Computed values

Q: What does LDA give for Hg3ZnS3Se (Pm)?
A: The cell volume per atom is 23.9 Å³ per atom.

Task: estimate the PBEsol result for SrZrO3 (Imma).
Answer: cell volume per atom 13.7 Å³ per atom
When SrZrO3 (Pnma) is measured, the volume is 13.79 Å³/atom (diffraction).

Q: What does r2SCAN give for Ba2CaWO6 (I4/m)?
A: The cell volume per atom is 14.8 Å³ per atom.
Experiment gives Ba2CaWO6 (I4/m) a volume of 14.81 Å³/atom (diffraction).

Task: estimate the r2SCAN result for ThAgPO (P4/nmm).
Answer: cell volume per atom 17.4 Å³ per atom

Task: estimate the MACE-MPA-0 (machine-learned potential) result for CaMoO4 (I41/amd).
Answer: cell volume per atom 15.7 Å³ per atom
When CaMoO4 (I41/a) is measured, the volume is 12.99 Å³/atom (298 K, diffraction).

Task: estimate the PET-OMAD-S+D3(BJ) (machine-learned potential) result for ZnGa2S4 (R-3m).
Answer: cell volume per atom 19.2 Å³ per atom

Q: What does PBEsol give for InGaAl2As2Sb2 (Fmm2)?
A: The cell volume per atom is 27.1 Å³ per atom.

Q: What does PBE give for Cs2PtCl6 (Fm-3m)?
A: The cell volume per atom is 32.8 Å³ per atom.
Experiment gives it a volume of 29.35 Å³/atom (diffraction).

Task: estimate the SevenNet-0+D3(BJ) (machine-learned potential) result for ordered Na0.625Li0.375F (I4/mmm).
Answer: cell volume per atom 10.9 Å³ per atom

Q: What does r2SCAN give for Pt6GeGaSi (P-6)?
A: The cell volume per atom is 15.1 Å³ per atom.

Task: estimate the PET-OMat-S (machine-learned potential) result for LiFe6Si4 (R-3m).
Answer: cell volume per atom 11.8 Å³ per atom

Task: estimate the r2SCAN result for TiMoWSnS8 (P-1).
Answer: cell volume per atom 20.7 Å³ per atom

Q: What does PBEsol give for NbCrGe (P-62m)?
A: The cell volume per atom is 14.3 Å³ per atom.

Q: What does PET-OMat-S (machine-learned potential) give for CsRbSnI6 (F-43m)?
A: The cell volume per atom is 47.7 Å³ per atom.

Q: What does revTPSS give for Pb2TeSe (Cm)?
A: The cell volume per atom is 31.9 Å³ per atom.

Task: estimate the PET-OMat-S (machine-learned potential) result for BaTl2 (P63/mmc).
Answer: cell volume per atom 36.0 Å³ per atom